{"formula": "MoSeTe", "sg": "P-6m2, hexagonal", "xc": "PBE+D3(BJ)", "direction-averaged hole mass m_h (harmonic mean) [m_0]": 0.783}
{"formula": "D022 TiAl3", "sg": "I4/mmm, tetragonal", "case": "-0.8% uniaxial strain along [110]", "xc": "WC", "calculated band-gap energy [eV]": 0.00, "experiment": "unstrained TiAl3 (phase not stated): band gap = 0 eV (metallic, no gap)"}
{"formula": "PbCdI4", "sg": "P3m1, trigonal", "case": "+3.6% biaxial strain in the (0001) plane", "xc": "HSEsol", "remark": "doubtful: the step to a band edge, which was taken from another method's bands, may not hold here", "calculated band-gap energy [eV]": 2.81}
{"formula": "moissanite-6H (SiC)", "case": "started as P63mc", "xc": "Tersoff (force field)", "mean atomic volume [Å³/atom]": 10.4, "experiment": "volume = 10.36 Å³/atom (6-layer polytype, diffraction)"}
{"formula": "SnGeSSe", "sg": "Pm, monoclinic", "case": "-1% biaxial strain in the (001) plane", "xc": "PBEsol", "electron band mass [m_0]": 0.22}
{"formula": "K2Li8TaNbO10", "sg": "P1", "case": "-0.8% biaxial strain in the (010) plane", "xc": "LDA", "remark": "doubtful", "direction-averaged hole mass m_h (harmonic mean) [m_0]": 1.994}
{"formula": "L12 Fe3Pt", "sg": "Pm-3m, cubic", "case": "+1% biaxial strain in the (001) plane", "xc": "r²SCAN", "mean density of states in a window of roughly ±0.2 eV centred on E_F [states/eV per atom]": 0.847, "⟨v_F⟩ [10⁵ m/s]": 3.199, "DOS spin polarization near E_F [%]": -67.16, "maximum local spin moment [Bohr magnetons]": 3.062, "strain-induced change in total energy [meV per atom]": -4.742, "half-trace of the in-plane stress tensor (compression negative) [GPa]": -4.308, "experiment": "unstrained Fe3Pt (Pm-3m): ordered moment = 2.7 μB (for Fe)"}
{"formula": "δ-WN", "sg": "P-6m2, hexagonal", "xc": "PBE", "lattice parameter a [Å]": 2.871, "unit-cell parameter c [Å]": 2.907, "crystallographic density D_x [g/cm³]": 15.83, "average nearest-neighbor distance ⟨d_NN⟩ [Å]": 2.205, "smallest first-neighbour distance of tungsten [Å]": 2.205, "distance from W to its farthest first-shell neighbor [Å]": 2.205, "experiment": "a = 2.893, c = 2.826 Å (delta, hexagonal), density = 15940 kg/m³ (hexagonal)"}
{"formula": "Co4HfZrSi4", "sg": "Cmmm, orthorhombic", "xc": "PBE", "mean density of states in a window of roughly ±0.2 eV centred on E_F [states/eV per atom]": 0.543}
{"formula": "B3PAs2", "sg": "Imm2, orthorhombic", "case": "+2.4% biaxial strain in the (100) plane, other dimensions held", "xc": "r²SCAN", "remark": "without LO-TO splitting", "top zone-centre optical mode [cm⁻¹]": 725}
{"formula": "Sr4Ni6TeO16", "sg": "Fmm2, orthorhombic", "xc": "PBE+U", "maximum local spin moment [Bohr magnetons]": 2.040}
{"formula": "CoRu", "sg": "Cmme", "xc": "PET-OMat-S (machine-learned potential)", "remark": "without LO-TO splitting", "top zone-centre optical mode [cm⁻¹]": 250}
{"formula": "TmFe4P2", "sg": "P42/mnm, tetragonal", "xc": "PBE", "lattice parameter a [Å]": 6.981, "unit-cell parameter c [Å]": 3.593}
{"formula": "Li6MnO4", "sg": "P42/nmc, tetragonal", "xc": "PBE+U", "formation energy per atom [eV atom⁻¹]": -2.08}
{"formula": "trigonal Se", "sg": "P3121", "case": "+3% biaxial strain in the (0001) plane, other dimensions held", "xc": "rVV10", "direction-averaged hole mass m_h (harmonic mean) [m_0]": 0.368, "strain-induced change in total energy [meV per atom]": 5.891, "half-trace of the in-plane stress tensor (compression negative) [GPa]": 1.062, "experiment": "unstrained Se (trigonal, P3121): hole mass = 1.4 m_e (density-of-states)"}
{"formula": "LaBiAl2O6", "sg": "R32", "xc": "LDA", "remark": "doubtful", "direction-averaged hole mass m_h (harmonic mean) [m_0]": 1.740}
{"formula": "AsGa3N4", "sg": "P3m1", "xc": "PBE0", "calculated band-gap energy [eV]": 1.18}
{"formula": "InGaAsBi", "sg": "R3m, rhombohedral", "case": "on the lattice of InGaAsSb", "xc": "PBEsol", "Hill shear modulus [GPa]": 22.44, "VRH-averaged elastic modulus E [GPa]": 59.91, "single-crystal elastic constant C11 [GPa]": 95.90, "single-crystal elastic constant C12 [GPa]": 46.85, "single-crystal elastic constant C13 [GPa]": 39.09, "single-crystal elastic constant C33 [GPa]": 103.0}
{"formula": "InN", "sg": "Fm-3m", "case": "on the lattice of PrN", "xc": "r²SCAN", "remark": "doubtful", "mean density of states in a window of roughly ±0.2 eV centred on E_F [states/eV per atom]": 0.133}
{"formula": "TiMo7", "sg": "C2/m, monoclinic", "case": "-3% uniaxial strain along [001]", "xc": "r²SCAN", "remark": "doubtful", "strain-induced change in total energy [meV per atom]": 11.64}
{"formula": "SnGeSiN4", "sg": "Pm, monoclinic", "case": "+0.5% uniaxial strain along [100]", "xc": "PBE+D3(BJ)", "remark": "doubtful", "direction-averaged hole mass m_h (harmonic mean) [m_0]": 3.020}
{"formula": "Ru3Ni", "sg": "Pmmm", "xc": "PBEsol", "distance from Ru to its farthest first-shell neighbor [Å]": 2.670}
{"formula": "Pb2Ge2Se3Te3", "sg": "Cm, monoclinic", "xc": "r2SCAN+rVV10", "remark": "doubtful: it includes the strain energy of another functional's geometry", "formation energy per atom [eV atom⁻¹]": -0.14}
{"formula": "YGdO3", "sg": "P3m1, trigonal", "case": "-2% uniaxial strain along [1-100]", "xc": "PBEsol", "magnetic moment [Bohr magnetons per atom]": 1.40}
{"formula": "ordered AlAs0.5Sb0.5", "sg": "P3m1, trigonal", "xc": "PBEsol", "bulk modulus B [GPa]": 61}
{"formula": "Ge6Si5C", "sg": "P3m1, trigonal", "case": "at 20 GPa", "xc": "GFN1-xTB (tight binding)", "mean atomic volume [Å³/atom]": 18.1}
{"formula": "Co8InO13", "sg": "R-3, rhombohedral", "xc": "PBE+U", "formation energy per atom [eV atom⁻¹]": -1.16}
{"formula": "Ge7Si", "sg": "P3m1", "xc": "PET-MAD-S 1.6 (machine-learned potential)", "mean atomic volume [Å³/atom]": 22.6}
{"formula": "InGaO3", "sg": "R-3", "case": "+2.4% biaxial strain in the (0001) plane", "xc": "PBE", "electron band mass [m_0]": 0.16}
{"formula": "Hf2CoNi3Si4", "sg": "C222, orthorhombic", "case": "-1.5% biaxial strain in the (001) plane", "xc": "SevenNet-0 (machine-learned potential)", "mean atomic volume [Å³/atom]": 13.4}
{"formula": "Pb3SnSeTe3", "sg": "P4/mmm, tetragonal", "case": "+1% uniaxial strain along [110]", "xc": "PET-OMAD-S (machine-learned potential)", "mean atomic volume [Å³/atom]": 32.0}
{"formula": "Sr2SnTiO6", "sg": "P4/mmm, tetragonal", "xc": "PBE", "formation energy per atom [eV atom⁻¹]": -2.64}